Within DFT (r2SCAN), HfVF6 (Fm-3m) is found to have an a-axis lattice constant of 8.124 Å. As measured, HfVF6 (Fm-3m) has a = 8.042 Å (diffraction). Within DFT (r2SCAN), germanium incorporated on the gallium sublattice in Cd2 Cu1 Ga1 S4 (Cm) (1 in 4) is found to have an a-axis lattice constant of 14.59 Å, a unit-cell parameter b of 3.991 Å, a unit-cell edge length c of 6.791 Å, an average distance from the dopant site to its 4 nearest neighbors of 2.452 Å and a volumetric strain based on volume per atom of 1.004 %. Cd4 Hg1 Mg2 Se7 (R3m) was studied in DFT (r2SCAN), where its a-axis lattice constant equals 4.307 Å and its unit-cell edge length c equals 73.77 Å. Al4 Cu1 Rh3 (Pmmm) was studied in DFT (r2SCAN), where its a-axis lattice constant equals 2.951 Å, its unit-cell parameter b equals 4.217 Å and its unit-cell edge length c equals 8.474 Å. Within DFT (r2SCAN), InGaPSb (I212121) is found to have an a-axis lattice constant of 5.989 Å, a unit-cell parameter b of 6.009 Å and a unit-cell edge length c of 12.01 Å. C2 N3 Ti4 V1 (R3m) was studied in DFT (r2SCAN), where its a-axis lattice constant equals 2.998 Å and its unit-cell edge length c equals 36.69 Å. Fe1 Hf2 Ir1 (Fm-3m) was studied in DFT (r2SCAN), where its a-axis lattice constant equals 6.429 Å. Ca1 Cr2 O6 (C2/m) was studied in DFT (r2SCAN), where its a-axis lattice constant equals 10.47 Å, its unit-cell parameter b equals 3.724 Å, its unit-cell edge length c equals 6.770 Å, its mass density equals 3.120 g/cc, its average nearest-neighbor distance equals 1.773 Å and its β (conventional cell) equals 104.6 °. Silicon incorporated on the arsenic sublattice (site 1 of 7) in Al4 As7 In3 (Cm) (1 in 21) was studied in DFT (r2SCAN), where its a-axis lattice constant equals 7.177 Å, its unit-cell parameter b equals 4.143 Å, its unit-cell edge length c equals 23.84 Å, its average distance from the dopant site to its 4 nearest neighbors equals 2.457 Å and its volumetric strain based on volume per atom equals 0.093 %. Indium incorporated on the tin sublattice (next to 1 Bi and 5 Sb) in Bi1 Sb4 Sn5 (Fmmm) (1 in 15) was studied in DFT (r2SCAN), where its a-axis lattice constant equals 6.146 Å, its unit-cell parameter b equals 6.190 Å, its unit-cell edge length c equals 30.89 Å, its average distance from the dopant site to its 6 nearest neighbors equals 3.091 Å and its volumetric strain based on volume per atom equals -0.119 %. AlICl6 (P21) was studied in r²SCAN+D3(BJ), where its a-axis lattice constant equals 6.084 Å, its unit-cell parameter b equals 10.92 Å and its unit-cell edge length c equals 7.022 Å. Within DFT (r2SCAN), As1 Ca2 N1 Zn1 (P2_1/m) is found to have an a-axis lattice constant of 6.689 Å, a unit-cell parameter b of 3.847 Å, a unit-cell edge length c of 8.009 Å, a mass density of 3.961 g/cc, an average nearest-neighbor distance of 2.209 Å and a β (conventional cell) of 107.5 °. Platinum incorporated on the copper sublattice in Cu3 Sn1 (P6_3/mmc) (8.33% Pt) was studied in DFT (r2SCAN), where its a-axis lattice constant equals 5.527 Å, its unit-cell edge length c equals 4.321 Å, its average distance from the dopant site to its 12 nearest neighbors equals 2.739 Å and its volumetric strain based on volume per atom equals 1.723 %. Within DFT (r2SCAN), indium incorporated on the germanium sublattice (3-fold site) in Ge2 N4 Zr1 (R3m) (1 in 8) is found to have an a-axis lattice constant of 6.093 Å, a unit-cell edge length c of 15.18 Å, an average distance from the dopant site to its 3 nearest neighbors of 2.109 Å and a volumetric strain based on volume per atom of 2.016 %. Indium incorporated on the gallium sublattice in Al4 Ga2 P3 Sb3 (P-4m2) (25% In) was studied in DFT (r2SCAN), where its a-axis lattice constant equals 4.133 Å, its unit-cell edge length c equals 17.56 Å, its average distance from the dopant site to its 4 nearest neighbors equals 2.657 Å and its volumetric strain based on volume per atom equals 1.834 %. Arsenic incorporated on the selenium sublattice in Ag2 Mg1 Se4 Sn1 (I-42m) (25% As) was studied in DFT (r2SCAN), where its a-axis lattice constant equals 5.831 Å, its unit-cell edge length c equals 12.72 Å, its average distance from the dopant site to its 4 nearest neighbors equals 2.563 Å and its volumetric strain based on volume per atom equals -1.575 %.